DFT results

Compound & Space group & Case & measured & Method & Remark & Result \\
\hline
monoclinic NaRbBi$_2$O$_4$ & C2 & - & - & GGA-PBEsol & - & orientationally averaged effective hole mass (harmonic average) 1.498 m_0 \\
monoclinic SnTaNbO$_6$ & Cm & biaxially strained by -1% in the (001) plane & - & HSE06 hybrid DFT & without LO-TO splitting & top zone-centre optical mode 901 cm^-1 \\
orthorhombic Ca$_4$Ag$_3$AuSb$_4$ & Imm2 & - & - & r2SCAN+SOC & - & ΔH$_f$ -0.82 eV/atom \\
tetragonal LiGaS$_2$ & I$\bar{4}$2d & - & LiGaS2 (Pna21): volume = 20.01 Å³/atom (diffraction) & SevenNet-0 (machine-learned potential) & - & volume 20.5 Å3/atom \\